Calculated properties

SnNbBa2O6 (#87) / MACE-MPA-0 (machine-learned potential) (remark: without LO-TO splitting) / highest zone-center phonon frequency: 410 cm-1
LiRbSe (#216) / r²SCAN (remark: without LO-TO splitting) / highest zone-center phonon frequency: 149 cm-1
ordered AlAs0.5Sb0.5 (#160) / MACE-MPA-0+D3(BJ) (machine-learned potential) (remark: without LO-TO splitting) / highest zone-center phonon frequency: 350 cm-1
VTaCs2S6 (#225) / PET-OMAD-S (machine-learned potential) (remark: without LO-TO splitting) / highest zone-center phonon frequency: 441 cm-1
Sb2SeTe2, 2D sheet, +1% uniaxial strain along the shortest lattice vector / MACE-MPA-0 (machine-learned potential) (remark: without LO-TO splitting) / highest zone-center phonon frequency: 186 cm-1
B2 CsBr, biaxial ε∥ = +2.4%, (110) plane / GGA-PBEsol (remark: without LO-TO splitting) / highest zone-center phonon frequency: 71 cm-1; vs expt.: unstrained CsBr (Pm-3m): highest zone-centre phonon 76.39 cm⁻¹ (measured phonon dispersion)
Zn2MgTe3 (#44) / GGA-PBEsol (remark: without LO-TO splitting) / highest zone-center phonon frequency: 260 cm-1
HfAl2SrO6 (#155) / MACE-MPA-0+D3(BJ) (machine-learned potential) (remark: without LO-TO splitting) / highest zone-center phonon frequency: 799 cm-1